{"formula": "ordered In0.5Ga0.5Sb", "sg": "P3m1", "xc": "PBE0", "remark": "doubtful: the run may have ended in a false, metastable or unconverged electronic or spin state", "calculated lowest direct band-gap energy E_dir [eV]": 0.624, "measured": "In0.5Ga0.5Sb (alloy, F-43m): band gap 0.34 eV"}
{"formula": "NaLaZr2O6", "sg": "Fm-3m", "xc": "r2SCAN", "calculated lowest direct band-gap energy E_dir [eV]": 3.162}
{"formula": "HfGe2SiO8", "sg": "P3m1", "xc": "r2SCAN", "calculated lowest direct band-gap energy E_dir [eV]": 3.983}
{"formula": "cubic BaCl2", "sg": "Fm-3m", "xc": "TPSS", "calculated lowest direct band-gap energy E_dir [eV]": 6.064}
{"formula": "Sn2Ge2Se3Te", "sg": "Pm", "xc": "HSE06@PBE", "calculated lowest direct band-gap energy E_dir [eV]": 0.905}
{"formula": "coesite (SiO2)", "sg": "C2/c", "case": "(001)-plane biaxial strain: -1.5%", "xc": "HSE06@PBE", "calculated lowest direct band-gap energy E_dir [eV]": 7.971, "measured": "unstrained SiO2 (P42/mnm): optical gap 8.75 eV (single crystal, 290 K, optical absorption threshold)"}
{"formula": "cubic CaTiO3", "case": "(001)-plane biaxial strain: +1%", "xc": "HSEsol", "calculated lowest direct band-gap energy E_dir [eV]": 3.762, "measured": "unstrained CaTiO3 (orthorhombic perovskite, Pnma): smallest direct gap 3.5 eV (Gamma-Gamma, approximate)"}
{"formula": "ScGaAl2N4", "sg": "P3m1", "case": "(0001)-plane biaxial strain: +0.75%", "xc": "GW (G₀W₀@PBEsol)", "calculated lowest direct band-gap energy E_dir [eV]": 4.432}
{"formula": "Cd3HgZnS5", "sg": "Cm", "xc": "PBE", "calculated lowest direct band-gap energy E_dir [eV]": 0.848}
{"formula": "HfSe2", "case": "freestanding sheet", "xc": "r2SCAN", "calculated lowest direct band-gap energy E_dir [eV]": 1.764}
{"formula": "KLaSnTiO6", "sg": "F-43m", "xc": "LAK", "calculated lowest direct band-gap energy E_dir [eV]": 3.533}
{"formula": "BaSrZr2O6", "sg": "P4/mmm", "xc": "HSE06@PBE", "calculated lowest direct band-gap energy E_dir [eV]": 5.443}
{"formula": "SrPbCl4", "sg": "R-3m", "xc": "WC", "calculated lowest direct band-gap energy E_dir [eV]": 4.048}
{"formula": "ordered PbTe0.5S0.5", "sg": "P4/mmm", "case": "+1.8% shear deformation between [110] and [001]", "xc": "HSE06", "calculated lowest direct band-gap energy E_dir [eV]": 0.589}
{"formula": "SrAl2HfO6", "sg": "I-42m", "xc": "r2SCAN+rVV10", "calculated lowest direct band-gap energy E_dir [eV]": 3.691}
{"formula": "BaFe2HfO6", "sg": "R3", "xc": "PBE", "calculated lowest direct band-gap energy E_dir [eV]": 1.158}
{"formula": "Y2C2N4O", "sg": "C2/c", "case": "+1% biaxial strain in the (001) plane", "xc": "HSE06@PBE", "calculated lowest direct band-gap energy E_dir [eV]": 4.973}
{"formula": "InGaN2", "sg": "P-4m2", "xc": "GW (G₀W₀@PBE)", "calculated lowest direct band-gap energy E_dir [eV]": 0.787, "measured": "In0.5Ga0.5N (alloy, wurtzite, P63mc): band gap 1.75 eV (film, 295 K, optical absorption)"}
{"formula": "Al4Te2SeS", "sg": "P3m1", "case": "+3% biaxial strain in the (0001) plane", "xc": "PBE+D3(BJ)", "calculated lowest direct band-gap energy E_dir [eV]": 0.864}
{"formula": "clinoenstatite (MgSiO3)", "sg": "P21/c", "xc": "HSE06@PBE", "calculated lowest direct band-gap energy E_dir [eV]": 6.498, "measured": "MgSiO3 (enstatite, Pbca): band gap 8.8 eV (300 K, normal-incidence specular reflectance)"}
{"formula": "LiAuS2", "sg": "C2/c", "xc": "PBE", "calculated lowest direct band-gap energy E_dir [eV]": 0.632}
{"formula": "ScTaO4", "sg": "Pc", "case": "+1% biaxial strain in the (010) plane", "xc": "PBE", "calculated lowest direct band-gap energy E_dir [eV]": 3.082}
{"formula": "CdZn2Te3", "sg": "P3m1", "xc": "HSE06@PBE", "calculated lowest direct band-gap energy E_dir [eV]": 1.473}
{"formula": "Mg3CdZn2S6", "sg": "P3m1", "xc": "HSE06@PBE", "calculated lowest direct band-gap energy E_dir [eV]": 3.014}